Benchmark for ReCoB (Pnma)

Volume. Calculations give 9.72 Å³/atom with PBEsol, 10.04 Å³/atom with SevenNet-l3i5 (machine-learned potential), 9.78 Å³/atom with r2SCAN and 9.99 Å³/atom with PBE. In the lab it is 9.94 Å³/atom (diffraction).